DFT results

Q: What does r2SCAN give for Ca₂YTh₃Sb₆ [C2/c]?
A: The mean E_vac for a set of vacancies is 2.48 eV.

Q: What does a fit to the RPA's screening (on r²SCAN's bands) give for ordered ZnIn₀.₅Ga₀.₅AlSnN₄ [Pc]?
A: The range-separation parameter is 1.37 Å⁻¹.

Q: What does r²SCAN+rVV10 give for NaTaTe₂ [P6₃/mmc] (temperature: 300)?
A: The lattice thermal conductivity along the most conductive direction at 300 K (BTE, r2SCAN) is 4.48 W m-1 K-1, the lattice contribution to the thermal conductivity at 300 K (directional average, single isotope per element, r2SCAN + BTE) is 3.74 W m-1 K-1, the 4ph scattering rate Γ_4ph normalised by the total rate for heat-carrying modes at 300 K (BTE with r2SCAN force constants) is 7.0 %, the phonon mean free path at which the normalized cumulative κ_L reaches 0.5 (BTE with r2SCAN, T = 300 K) is 19.2 nm, the BTE-calculated LTC along the a axis at 300 K using r2SCAN is 4.48 W m-1 K-1 and the b-axis lattice thermal conductivity at 300 K from the Boltzmann transport equation with r2SCAN is 4.48 W m-1 K-1.

Task: estimate the r²SCAN+U result for the (1-10) surface of Na2Ca6Mn8H3Si15BO45 [P1].
Answer: surface energy 0.81 J/m2

Task: estimate the r2SCAN result for ScIn₇O₁₂ [C2/c].
Answer: magnetic moment per atom 0.00 μ_B/atom

Q: What does r2SCAN give for double perovskite Sr₂CoNbO₆ [Fm3̄m]?
A: The B_0 is 188 GPa.

Task: estimate the optB86b-vdW result for K₂VSbSe₂S₃ [P2₁/m].
Answer: ΔH_f -0.87 eV/atom

Task: estimate the HSE06 result for Zn₂PtO₄ [Cm].
Answer: computed smallest direct band-gap energy E_g,dir 2.95 eV and computed band gap with SOC 2.88 eV

Q: What does r2SCAN give for Sc₃₀Si₁₉ [P3̄1m]?
A: The ΔH_f is -0.79 eV/atom.

Task: estimate the r²SCAN+rVV10 result for La₃MnGaSe₇ [P6₃].
Answer: shear modulus G 26 GPa and tensile modulus 66 GPa

Q: What does PBEsol give for perovskite calcium titanium trioxide [Pnma]?
A: The shear modulus G is 108 GPa and the tensile modulus is 272 GPa.
Experimentally, it has a shear modulus of 106 GPa (ultrasonic interferometry).

Task: estimate the r2SCAN result for the (010) surface of alpha-Sr2V2O7 [P-1].
Answer: surface energy 0.44 J/m2

Q: What does HSE06 give for AlSiCN [Pmn2₁] (carriers: holes) (remark: or more)?
A: The HSE06 hole effective mass along the heaviest direction is 50 m0.

Q: What does r2SCAN give for Mo₄PtGaN₂ [P2/m]?
A: The ΔH_f is -0.37 eV/atom.

Q: What does r2SCAN give for Zr₈Ru₇OsTe₈ [F4̄3m]?
A: The mass density is 8.81 g/cm3, the energy relative to competing phases is 24 meV per atom and the atomisation energy per atom is 5.62 eV/atom.

Q: What does r2SCAN give for praseodymium oxide iodide (PrOI) [P4/nmm]?
A: The ΔH_f is -2.93 eV/atom.

Q: What does r2SCAN give for YMnGe [P6̄2m]?
A: The shear modulus G is 56 GPa and the tensile modulus is 136 GPa.

Task: estimate the r²SCAN+U, at the ground state's structure result for lanthanum dicyanamide (LaC₆N₉) [Cmcm].
Answer: estimated energy separation from the Ce³⁺ 5d state to the conduction band minimum 0.49 eV

Task: estimate the r²SCAN+rVV10 result for TlSmS2 [R-3m].
Answer: effective hole mass m_h* along the direction of smallest mass 0.22 m0, hole effective mass in the heaviest direction 0.53 m0, depth of the highest opposite-spin valence state below the valence band maximum 0.00 eV and splitting between the top two valence bands at the VBM 1.16 eV

Task: estimate the r2SCAN result for Sr5Pt6Ga6 [Im-3m].
Answer: magnetic moment per atom 0.00 μ_B/atom

Q: What does the study of a defect (r²SCAN+rVV10, against HSE06's band edges) give for hydrogen in an interstitial position in B₁₄As₃P₁₁ [P4̄m2]?
A: The E_f(defect) at E_F = (E_V + E_C)/2 for the most favorable chemical potentials is 3.31 eV.

Task: estimate the r2SCAN result for NaSc6N2 [P-3m1].
Answer: weighted surface energy γ̄ (Wulff shape) 0.68 J/m2, surface area fraction of the dominant form on the equilibrium crystal shape 60 %, flatness of the Wulff polyhedron 2.93 and elongation of the Wulff shape 1

Task: estimate the r2SCAN result for Ni₄GaSi₇ [R3m].
Answer: ΔH_f -0.37 eV/atom

Task: estimate the r2SCAN result for CsTi₁₈Ga₆C₉O₆ [P3̄1m].
Answer: average volume per atom 13.8 Å^3/atom